DFT results

r²SCAN gives Y2CF2 (P-3m1) a cell volume per atom of 15 A^3/atom.
r²SCAN gives Fe3Pd5 (Cmmm) a cell volume per atom of 14 A^3/atom.
r²SCAN predicts that GaAl4Sb5 (I-4) has a cell volume per atom of 29 A^3/atom.
r²SCAN+rVV10 predicts that La16As2O16Te3Se2 (Immm) has a cell volume per atom of 22 A^3/atom.
r²SCAN+rVV10 gives Cd2In6Sn2AsP9 (P1) a cell volume per atom of 26 A^3/atom.
r²SCAN+rVV10 gives Ba2AuAs (Fm-3m) a cell volume per atom of 31 A^3/atom.
r²SCAN predicts that Cs2Zn3Te4 (Ibam) has a cell volume per atom of 35 A^3/atom.
r²SCAN gives NaNbTe2 (P6_3/mmc) a cell volume per atom of 25 A^3/atom.
r²SCAN predicts that Ba3Bi2O6 (I4/mmm) has a cell volume per atom of 19 A^3/atom.
r²SCAN gives Zr4CN3 (P-3m1) a cell volume per atom of 13 A^3/atom.
r²SCANh predicts that Zn4Te3S (Pmn2_1) has a cell volume per atom of 26 A^3/atom.
r²SCAN+U predicts that MoO3 (molybdic anhydride) (I4/m) has a cell volume per atom of 13 A^3/atom. Experimentally, MoO3 (Pnma) has a volume of 12.69 Å³/atom (diffraction).
GGA-PBEsol predicts that Sc7MoN8 (P4/mmm) has a cell volume per atom of 11 A^3/atom.
r²SCAN+rVV10 gives KTiO(NO3)3 (P2_1) a cell volume per atom of 13 A^3/atom.
r²SCAN+U gives CrTaO4 (chromium(III) tantalate) (P4_2/n) a cell volume per atom of 14 A^3/atom.
r²SCAN predicts that ZrWRe2N6 (C222_1) (no spin) has a cell volume per atom of 11 A^3/atom.